Calculated properties

BaZr4N6(001) (space group P21/m) | r²SCAN | surface energy γ 0.75 J/m²
Mg2ZnWN4 (space group Pmn21) | r2SCAN+rVV10 | E_f -0.88 eV/atom
BiTa6O10(AsO4)5 (space group P-4), (001) surface | band alignment in G0W0 (on r2SCAN's bands) | ionization energy (G0W0) 10.91 eV | electron affinity from one-shot GW 7.45 eV
Mn2Co2Ni2SnGe (space group R-3m), (0001) surface | r²SCAN | surface energy γ 1.89 J/m²
W2NiPt3 (space group P21/m), neutral Ni vacancy, Ni-rich | r²SCAN | E_f 1.89 eV
mercury thioindate thiospinel | r2SCAN+rVV10 | shear elastic modulus 22 GPa | E 61 GPa
Ag2In2SiS6(010) (space group Cc) | r2SCAN+rVV10 | surface energy γ 0.70 J/m²
Ba3SrRu2O9 (space group P63/mmc) | r²SCAN | E_f -2.33 eV/atom
RbZnAlF6 (space group Imma) | r2SCAN+rVV10 | E_f -3.36 eV/atom
InGaAs2 (space group P-42c), neutral In vacancy, In-rich | r2SCAN+rVV10 | E_f 3.48 eV
AgAlTeSe (space group I212121) | r2SCAN+rVV10 | net magnetic moment μ 0.00 μ_B/atom
Ba6Ca2ZnSe3O18(0001) (space group P-3m1) | r²SCAN | valence band maximum below the vacuum level 4.52 eV
Nb3AsS6 (space group P6322) | r²SCAN | net magnetic moment μ 0.00 μ_B/atom
Co6Pt18BP3 (space group P4/mmm) | r²SCAN | net magnetic moment μ 0.61 μ_B/atom
Pt2Nb11N10 (space group R3m) | r²SCAN | volume per atom 11.6 A^3/atom
Y2Ti3O7S2 (space group Amm2) | HSE06 | calculated minimum direct energy gap 1.79 eV | calculated band gap with SOC 1.78 eV | mass density 4.21 g/cm^3 | energy above the lowest-energy combination of other phases 64 meV per atom
SrMg2Ir (space group Cmcm) | r²SCAN | volume per atom 24.2 A^3/atom
MgRh2IrGaGe (space group Pnma), (001) surface | RPBE | RPBE ΔE_ads(*H) -0.63 eV | OH adsorption energy (RPBE) 0.00 eV | RPBE adsorption energy of H relative to that of OH -0.63 eV
rhenium(III) bromide (ReBr3) (space group R-3m) | HSE06 | calculated minimum direct energy gap 1.48 eV | calculated band gap with SOC 1.45 eV
AgMoO3(221) (space group Pm-3m) | r²SCAN (remark: perhaps lowered by a distortion) | surface energy γ 1.12 J/m²
β-GaSe (space group P63/mmc) | HSE06+D3 | calculated VBM–CBM gap 1.66 eV; vs lab value: band gap = 2.0 eV
Bi16GeSi11O47(O2) (space group P1) | HSE06 | calculated VBM–CBM gap 5.07 eV
Sc3ZrCo2Ga2(110) (space group Pn-3m) | r²SCAN | surface energy γ 1.60 J/m²
Ru8PdZn7Sb8(111) (space group Fm-3m) | the study of a molecule's splitting in DFT (r2SCAN, on a path from the gas that only a learned potential relaxed) (remark: on the Pd side of (111)) | r²SCAN barrier height Eb for dissociative chemisorption of gaseous H2 0 eV
Co2TeO6 (space group R-3) | r2SCAN+U+rVV10 | E_f -1.10 eV/atom
Ag8ReP7N16 (space group P-4) | r2SCANh | mass density 6.79 g/cm^3
K2SrO2 (space group Pbcn) | r2SCAN+rVV10 | shear elastic modulus 15 GPa | E 39 GPa
BaLa2Si28N40 (space group P1), point defect He_{i} | r²SCAN | interstitial helium binding energy 0.00 eV | change in cell volume induced by one extra helium atom 0.0 Å^3 | change in total cell magnetisation on addition of one helium atom 0.00 μ_B
LaPd3Si(110) (space group P4mm) | r²SCAN | work function 3.97 eV
Rh4SnBi4Sb3(-111) (space group P1) | r2SCAN+rVV10 | surface energy γ 1.10 J/m²
Ga5Rh3GeO14(0001) (space group R3) | r²SCAN | surface energy γ 1.23 J/m²
Ga8BiAs7(110) (space group F-43m) | r2SCAN+rVV10 | semilocal electron affinity χ = E_vac − EC 4.49 eV | ionization potential (semilocal DFT) 4.76 eV